formula & symmetry & case & measured & functional & remark & cell volume per atom [Å³ per atom] \\
\hline
CuLa₂RhSb₄ & No. 115 & - & - & PET-OMat-S (machine-learned potential) & - & 25.4 \\
Ag₅InSn₂ & No. 25 & P = 1 GPa & - & PET-OMAD-S (machine-learned potential) & - & 19.0 \\
petedunnite (CaO₆Si₂Zn) & - & - & volume = 11.10 Å³/atom (298 K, diffraction) & r²SCAN & - & 11.1 \\
TaC & R3m & - & TaC (Fm-3m): volume = 11.04 Å³/atom (diffraction) & rev-vdW-DF2 & - & 12.9 \\
NaNbO₆Sb₂ & No. 99 & - & - & PBE+D3(BJ) & - & 14.4 \\
BiSb₃Te₆ & No. 160 & +0.5% strain applied along the [1-100] axis & - & SevenNet-l3i5+D3(BJ) (machine-learned potential) & - & 32.0 \\
CN₄Ti₅ & No. 71 & -2.4% strain applied along the [001] axis & - & CHGNet 0.3.0 (machine-learned potential) & - & 9.6 \\
ordered Ba₀.₅Sr₀.₅ZrO₃ & No. 123 & P = 1.5 GPa & - & PBEsol & - & 14.2 \\
Cu₅O₆Zn & No. 38 & - & - & PBEsol & - & 10.6 \\
FeNi2Ge & P4/mmm & - & - & PBE & not the ground state & 11.7 \\
LaCo3B4O12 & R32 & +3% biaxial strain in the (0001) plane & - & LDA+U & - & 9.1 \\
HfO₆PbSnSr & No. 47 & - & - & MACE-MPA-0 (machine-learned potential) & - & 14.1 \\
ordered Al₁.₅Ga₀.₅O₃ & No. 146 & P = 4 GPa & - & SCAN & - & 8.6 \\
Al₂CoIr & No. 123 & +0.8% strain applied along the [100] axis & - & PBEsol & - & 12.4 \\
O₅TiW & No. 31 & +2.4% biaxial strain parallel to (001) & - & PET-OMAD-S (machine-learned potential) & - & 13.5 \\
ordered Hg₀.₅Zn₀.₅Te & No. 156 & - & - & PET-OMat-S+D3(BJ) (machine-learned potential) & - & 31.6 \\